HSE run on Fr₂CaH₄ in I4/mmm finished: calculated direct gap E_g,dir = 3.719 eV, m_h* (harmonic average over directions) = 0.872 m0
evGW@r²SCAN run on InGa₃N₄ in R3m, applied [11̄00]–[112̄0] shear of +2.25% finished: calculated direct gap E_g,dir = 1.766 eV; vs experiment: InGa3N4 (alloy, P63mc): band gap = 2.55 eV (film, 105 nm, 295 K, optical transmission)
GW (G0W0 from HSE06) run on Ga₂Al₂P₃Sb in R3m, applied [0001]–[11̄00] shear of +4.5% finished: calculated band gap = 1.2 eV
r²SCAN run on Ga2O3 in R-3 finished: B_0 = 187 GPa; vs experiment: Ga2O3 (β, C2/m): bulk modulus = 185 GPa (single crystal)
GGA-PBEsol run on NbNiSi2 in P4/nmm finished: aggregate shear-wave velocity V_S = 4.260 km/s, θ_D from the mean sound velocity = 590.5 K
GGA-PBEsol run on PbCd₂SeTe₂ in Cm, +0.75% uniaxial strain parallel to [010] finished: average volume per atom = 35 Å³ per atom
HSE run on CdZn₃SeS₃ in Amm2 finished: ω_max(Γ) of the simulation cell = 310.3 cm⁻¹
GAM run on low-cristobalite aluminum orthophosphate in C222₁ finished: ω_max(Γ) of the simulation cell = 1208 cm⁻¹
vdW-DF2 run on TaAs (tantalum monoarsenide) in I4₁md finished: calculated band gap = 0.0 eV
WC run on NbPd₂ in C2/m finished: near-Fermi-level density of states (DOS, window half-width ≈ 0.4 eV) = 0.645 states/eV per atom
PET-OMAD-S (machine-learned potential) run on ZrSe₂ (zirconium(IV) selenide) in P2₁/m finished: Voigt–Reuss–Hill shear modulus = 32.03 GPa, modulus of elasticity (Hill average) = 83.19 GPa, Poisson's ratio from the Hill-averaged bulk and shear moduli = 0.298, polycrystalline longitudinal sound velocity = 4.249 km/s, aggregate shear-wave velocity V_S = 2.277 km/s, θ_D from the mean sound velocity = 268.9 K
HSE run on Nb₃Ru in P4/mmm finished: near-Fermi-level density of states (DOS, window half-width ≈ 0.2 eV) = 0.409 states/eV per atom, average electron speed at the Fermi level = 6.850 10⁵ m/s
r²SCAN run on SiSn in P6₃mc (remark: without LO-TO splitting) finished: highest optical phonon frequency at Γ = 351 cm⁻¹
HSE run on SrCO3 in R3m finished: unit-cell edge length a = 5.126 Å, lattice constant c = 8.642 Å, density = 3.740 g cm⁻³, average nearest-neighbor distance = 1.534 Å; vs experiment: SrCO3 (strontianite, Pnma): density = 3.7 g/cm³
r²SCAN run on Li₂GaAlO₄ in I4̄ finished: average volume per atom = 10 Å³ per atom
HSEsol run on Sn2SSeTe2 in P3m1 finished: calculated band gap = 0.0 eV
LDA (VWN) run on Cu3In4 in Cmmm, on the lattice of Rh3In4 finished: near-Fermi-level density of states (DOS, window half-width ≈ 0.2 eV) = 0.337 states/eV per atom
HSE run on Ti2Ru6B in Fm-3m finished: formation energy = -0.4 eV atom⁻¹
LDA run on HfZrS₄ in C2/m finished: average volume per atom = 21 Å³ per atom
HSE run on CuGaSeTe in I2₁2₁2₁ finished: calculated band gap = 1.2 eV; vs experiment: CuGaSeTe (I-42d): band gap = 1.5 eV (film, optical transmittance and reflectance)
GGA-PBEsol run on Zn₃In in I4/mmm finished: minimum optical phonon frequency ω_min at the Γ point (imaginary modes negative) = 33.33 cm⁻¹
GGA-PBEsol run on Cs₂Rb₂Mg₃CdP₄ in Fmm2 finished: electron band mass = 0.24 m0
r²SCAN run on CsRbPb₂F₆ in Pm finished: θ_D from the mean sound velocity = 114.6 K
GGA-PBEsol run on Mg₂HfZr₃In₆ in I4mm finished: formation energy = -0.2 eV atom⁻¹
PBEsol+DMFT run on Nb₂MoIr in Fm3̄m finished: calculated band gap = 0.0 eV
PET-OMat-S (machine-learned potential) run on SrAl2C2 in P-3m1, -0.5% biaxial strain in the (0001) plane finished: direction-averaged lattice contribution to the thermal conductivity at 300 K = 18.54 W/mK, basal-plane (⊥ c) lattice thermal conductivity at T = 300 K = 22.32 W/mK, lattice thermal conductivity κ_L along c at 300 K = 10.97 W/mK, lattice thermal conductivity (κ_xx + κ_yy + κ_zz)/3 at 300 K with one isotope per element = 18.73 W/mK
r²SCAN run on pyrite platinum dinitride, +2.4% biaxial strain parallel to (001) finished: minimum optical phonon frequency ω_min at the Γ point (imaginary modes negative) = 168.1 cm⁻¹
HSE run on CsRbCd₂As₂ in P4mm finished: calculated direct gap E_g,dir = 0.936 eV
GGA-PBEsol run on MgNiSc₂ in P4/mmm finished: average volume per atom = 18 Å³ per atom
HISS run on TaSn in I4/mmm finished: average volume per atom = 22 Å³ per atom
LDA run on Y₂RuCo₃ in R3̄m, in the Sc₂RuCo₃ lattice finished: near-Fermi-level density of states (DOS, window half-width ≈ 0.2 eV) = 1.238 states/eV per atom, largest on-site spin moment = 0.000 μB
r²SCAN run on Li4CuSi in P4/mmm finished: average volume per atom = 19 Å³ per atom